First-principles data

zircon lutetium orthovanadate / PET-MAD-S 1.6 (machine-learned potential) / mean atomic volume: 12.7 Å^3/atom [measured: volume = 12.80 Å³/atom (298 K, diffraction)]
LaPd4Zn [Cmmm], -4.5% biaxial strain in the (100) plane, other dimensions held / HSE06 / D(E) averaged from about 0.2 eV below to about 0.2 eV above EF: 0.255 states/eV per atom / elastic strain energy: 75.82 meV atom⁻¹ / ⟨σ∥⟩ (tension positive): -16.77 GPa
Se [C2/m], at 4 GPa / vdW-DF2 / lowest zone-center optical phonon frequency (negative if imaginary): -113.8 cm-1
K2PtBr4 (potassium tetrabromoplatinate(II)) [P4/mmm] / PBEsol / calculated energy gap: 1.38 eV
phi-AgIn2 [I4/mcm], -3% biaxial strain in the (110) plane / r2SCAN / lattice parameter a: 6.904 Å / cell length c: 5.564 Å / volumetric mass density: 8.476 g/cm^3 / average distance from each atom to its closest neighbor: 2.893 Å / shortest Ag–neighbor distance in the first coordination shell: 2.782 Å / longest Ag–neighbour distance in the first coordination sphere: 3.010 Å [measured: unstrained AgIn2 (CuAl2 type, I4/mcm): a = 6.883, c = 5.615 Å]
NbTaTi2Ge2 [P-4m2], with the lattice vectors of Sc2TaNbGe2 / MS1 / D(E) averaged from about 0.2 eV below to about 0.2 eV above EF: 0.611 states/eV per atom
Sn2Ge2RuP4 [P1] / LAK (remark: doubtful: it includes the strain energy of another functional's geometry) / ΔH_mix relative to Ge4RuP4 (P1) and Sn4RuP4 (P1): 44.36 meV atom⁻¹
Ba5OSe4 [Immm] / r2SCAN / calculated energy gap: 2.18 eV